DFT results

Compound, Symmetry, System, Functional, Polycrystalline P-wave velocity [km/s], Polycrystalline shear wave velocity [km/s], Debye characteristic temperature from elastic data [K], experiment
NiAsSe, "P213, #198", -, PET-OMAD-S (machine-learned potential), 5.051, 2.763, 363.0, -
InTe (indium(II) telluride), "Fm-3m, #225", -, PET-OMAD-S (machine-learned potential), 3.133, 1.567, 170.3, "InTe (I4/mcm): Debye temperature = 169 K (single crystal, calorimetric, T^3 term of the specific heat)"
Cu3Au-type Pt3Zn, -, -, PET-OMAD-S (machine-learned potential), 4.062, 1.938, 266.1, -
zvyagintsevite (PbPd3), -, -, PET-OMAD-S (machine-learned potential), 3.983, 1.958, 257.3, -
PbMg3S4, "Pm-3m, #221", -, PBEsol, 5.476, 3.186, 387.5, -
AlGa2N3, "P3m1, #156", +3% (0001) biaxial strain, PBEsol, 7.742, 4.623, 672.4, -
rock salt rubidium iodide, "Fm-3m, #225", -, LDA, 2.427, 1.264, 118.6, "longitudinal speed of sound = 2.245 km/s (298 K), transverse speed of sound = 1.198 km/s (298 K), Debye temperature = 103 K (0 K)"
NbTi3N4, "Pm-3m, #221", -, GFN1-xTB (tight binding), 7.561, 4.035, 657.4, -
NaCl-type strontium sulphide, -, -, LDA, 5.289, 3.098, 346.5, -
B2 ruthenium monoaluminide, "Pm-3m, #221", -, PET-MAD-S 1.6 (machine-learned potential), 6.546, 3.666, 513.5, -
GaAl2PSb2, Cm, -, PBEsol, 5.023, 2.833, 317.5, -
MgY2B6, "R-3m, #166", -, PBE, 8.724, 5.474, 798.5, -
Pt2Li, "Fd-3m, #227", -, PET-OMAD-S (machine-learned potential), 4.457, 2.468, 321.5, -
full-Heusler SnNi2Lu, -, -, PET-OMAD-S (machine-learned potential), 4.119, 2.000, 266.9, -
Mg2Si, Fm-3m, -, PBEsol, 7.673, 4.817, 572.0, Debye temperature = 398 K
GaB3P4, P-43m, -, PET-MAD-S 1.6 (machine-learned potential), 9.163, 5.693, 782.7, -